| Compound | Symmetry | experiment | Method | Result |
|---|---|---|---|---|
| tetragonal YRuIn$_5$ intermetallic | P4/mmm, no. 123 | - | DFT (r2SCAN) | interband ε2 (3 eV) 17; interband ε2 (5 eV) 7.1 |
| tetragonal scandium zirconium germanide ScZrGe | I4/mmm, no. 139 | - | DFT (r2SCAN) | mean interband ε2 from 800 to 2500 nm 24 |
| orthorhombic thallium silver telluride TlAg$_5$Te$_4$ | Immm, no. 71 | - | r²SCAN+rVV10 | resistivity times mean free path along worst axis 66.3 ×10⁻¹⁶ Ω m² |
| triplite-type Co$_2$(PO$_4$)F | C2/c, no. 15 | - | hybrid DFT (HSE06) | sizes of the largest moments within atomic spheres (Co) 2.64 μB |
| monoclinic Sr$_2$Ca$_3$Ag$_2$ intermetallic | C2/m, no. 12 | - | DFT (r2SCAN) | field gradient Vzz (Sr) 2.36 ×10²¹ V/m²; field gradient's asymmetry (Sr) 0.85; quadrupole coupling size (Sr) 17.4 MHz; highest NQR line (Sr) 2.72 MHz; field gradient Vzz (Ag) 3.35 ×10²¹ V/m²; field gradient's asymmetry (Ag) 0.29 |
| Mg8Pt2Ge | Immm | - | DFT (r2SCAN) | volume 18.6 Å³ per atom |
| C18H16 | P21/c | - | r²SCAN+rVV10 | electron density of states mass 2.9 m_e; effective density of conduction states at 300 K 1.2e+20 per cm³; distance to the next conduction band 0.00 eV; hole mass 5.0 m_e; hole density of states mass 10 m_e; effective density of valence states at 300 K 8.5e+20 per cm³ |
| hexagonal Sr$_2$PdAl$_3$ intermetallic | P6$_3$/mmc, no. 194 | - | DFT (r2SCAN) | plasma frequency 3.62 eV; rms Fermi velocity 5.22 ×10⁵ m/s; resistivity times mean free path 20.5 ×10⁻¹⁶ Ω m²; lowest plasma frequency 3.03 eV; highest plasma frequency 3.88 eV; resistivity times mean free path along best axis 17.8 ×10⁻¹⁶ Ω m² |
| orthorhombic CaPdSn$_2$ intermetallic | Cmcm, no. 63 | - | DFT (r2SCAN) | nearest neighbours (Pd–Sn) 2.78 Å; nearest neighbours (Ca–Pd) 3.07 Å |
| rhombohedral vanadium manganese iron silicide VMnFe$_4$Si$_2$ | R$\bar{3}$m, no. 166 | - | DFT (r2SCAN) | states at the Fermi level per eV per atom of its element (V 3d) 0.18; states at the Fermi level per eV per atom of its element (Mn 3d) 0.37; states at the Fermi level per eV per atom of its element (Fe 3d) 0.47; states at the Fermi level per eV per atom of its element (Si 3p) 0.046 |
| rhombohedral CsLiB$_2$Cl$_8$ | R$\bar{3}$, no. 148 | - | r²SCAN+rVV10 | field gradient Vzz (Cs) 2.47 ×10²¹ V/m²; field gradient's asymmetry (Cs) 0.00; quadrupole coupling size (Cs) 0.205 MHz; highest NQR line (Cs) 0.044 MHz; field gradient Vzz (Li) 0.00 ×10²¹ V/m²; field gradient Vzz (B) -0.08 ×10²¹ V/m² |
| monoclinic Si$_2$NCl$_5$ | P2$_1$/c, no. 14 | volume = 27.38 Å³/atom (diffraction) | r²SCAN+rVV10 | volume 25.5 Å³ per atom |